{"formula": "HfIr3", "sg": "Pm-3m, cubic", "xc": "PET-OMAD-S (machine-learned potential)", "bulk modulus K [GPa]": 273, "observed": "bulk modulus 279 GPa (powder, high-pressure X-ray diffraction)"}
{"formula": "rocksalt sodium chloride", "xc": "PBE", "bulk modulus K [GPa]": 25, "observed": "bulk modulus 24.3 GPa"}